{"formula": "TiO2(B)", "sg": "C2/m", "xc": "rigid-ion Morse (force field)", "remark": "doubtful: it relaxed to a cell whose proportions differ from the given one's by over 8%", "volume per atom [Å³/atom]": 12.3, "observed": "TiO2 (P42/mnm): volume 10.38 Å³/atom (diffraction)"}
{"formula": "VHfTi2Ge4Si4", "sg": "C222, #21", "xc": "r²SCAN", "volume per atom [Å³/atom]": 15.0}
{"formula": "tin disulfide (SnS2)", "sg": "Fdd2, #43", "xc": "r²SCAN", "volume per atom [Å³/atom]": 28.9}
{"formula": "ScIn2Y3Al6N12", "sg": "P31m", "xc": "PBE", "volume per atom [Å³/atom]": 13.7}
{"formula": "ordered GaTe0.5Se0.5", "sg": "R3m, #160", "xc": "PBE+D3(BJ)", "volume per atom [Å³/atom]": 27.2}
{"formula": "ordered Al0.5Ga0.5P", "sg": "P-4m2, #115", "xc": "PBE", "volume per atom [Å³/atom]": 20.9}
{"formula": "BiSbSTe2", "sg": "R3m, #160", "xc": "PBE+D3(BJ)", "volume per atom [Å³/atom]": 29.5}
{"formula": "yttrium oxytelluride (Y2O2Te)", "sg": "I4/mmm, #139", "xc": "PBE", "volume per atom [Å³/atom]": 19.4}
{"formula": "AgLi2Ge", "sg": "R-3m, #166", "xc": "PBE", "volume per atom [Å³/atom]": 15.6, "observed": "volume 15.20 Å³/atom (150 K, diffraction)"}
{"formula": "antifluorite diiridium phosphide", "xc": "PET-OMat-S (machine-learned potential)", "volume per atom [Å³/atom]": 14.6, "observed": "volume 14.19 Å³/atom (diffraction)"}
{"formula": "Cd8Se3STe4", "sg": "P3m1", "xc": "PET-MAD-S 1.6 (machine-learned potential)", "volume per atom [Å³/atom]": 31.5}
{"formula": "ordered Hf0.25Zr0.75Se1.75S0.25", "sg": "C2, #5", "xc": "LDA", "volume per atom [Å³/atom]": 24.2}
{"formula": "HfTeF2", "sg": "P4/mmm, #123", "xc": "PET-MAD-S 1.6 (machine-learned potential)", "volume per atom [Å³/atom]": 24.0}
{"formula": "ReMoO6", "sg": "P4/mmm", "xc": "PBE", "volume per atom [Å³/atom]": 13.8}
{"formula": "2H-silicon carbide", "sg": "P6_3mc, #186", "xc": "r²SCAN", "volume per atom [Å³/atom]": 10.3, "observed": "volume 10.34 Å³/atom (diffraction)"}
{"formula": "SnTiBa2O6", "sg": "Fm-3m, #225", "xc": "LDA", "volume per atom [Å³/atom]": 13.0}
{"formula": "L12 FeNi3", "sg": "Pm-3m", "xc": "PBEsol", "volume per atom [Å³/atom]": 10.6, "observed": "volume 11.14 Å³/atom (diffraction)"}
{"formula": "MnFe2", "sg": "P-3m1, #164", "xc": "MACE-MPA-0 (machine-learned potential)", "remark": "not the ground state", "volume per atom [Å³/atom]": 10.8}
{"formula": "AgCu3O2", "sg": "R-3m, #166", "xc": "PBEsol", "volume per atom [Å³/atom]": 13.8}
{"formula": "BiFe4V4Sb3", "sg": "P-43m, #215", "xc": "SevenNet-0 (machine-learned potential)", "volume per atom [Å³/atom]": 16.7}
{"formula": "Be2CaAs2", "sg": "C2/m, #12", "xc": "PBE+D3", "volume per atom [Å³/atom]": 17.3}
{"formula": "In6Ga6TeS2Se9", "sg": "P31m", "xc": "PBE+D3(BJ)", "volume per atom [Å³/atom]": 27.1}
{"formula": "alpha-WB", "sg": "I41/amd", "xc": "r²SCAN", "volume per atom [Å³/atom]": 10.4, "observed": "volume 10.27 Å³/atom (diffraction)"}
{"formula": "CdZnCl4", "sg": "C2/m", "xc": "PET-OMat-S+D3(BJ) (machine-learned potential)", "volume per atom [Å³/atom]": 23.2}